DFT results

According to HSE06, TiIrSn in F-43m has a calculated band gap of 0.0 eV.

According to r²SCAN, Ga2Be2O5 in C222_1 has a calculated band gap of 4.3 eV.

According to r²SCAN, Ba2YGaTe5 in Ima2 has a calculated band gap of 1.4 eV. Measurements on Ba2YGaTe5 (Cmc21) find a band gap of 1.08 eV (powder, diffuse reflectance).

According to r²SCAN, CsAu2TaS4 in P2 has a calculated band gap of 1.5 eV.